Computed values

formula  symmetry  functional  remark  result  experimental value
tetragonal MnCo3  P4/mmm  MGGAC  -  DOS near EF (about ±0.2 eV) 0.831 states/eV per atom; spin polarisation of the electronic states near the Fermi level -24.75 %; highest spin moment of any atom 3.245 μ_B  Co0.75Mn0.25 (alloy, Fm-3m): ordered moment 0.6 μB (for Co, average moment)
trigonal KYNiCl6  P312  PET-OMat-S (machine-learned potential)  without LO-TO splitting  maximum zone-center phonon frequency (no LO-TO splitting) 262 cm-1  -
tetragonal ScAgGe2  P4/nmm  HSE06 hybrid DFT  -  formation energy per atom -0.3 eV per atom  -
rhombohedral YNi2TaO6  R3  PBEsol+U  -  magnetic moment per atom 0.0 μB/atom  -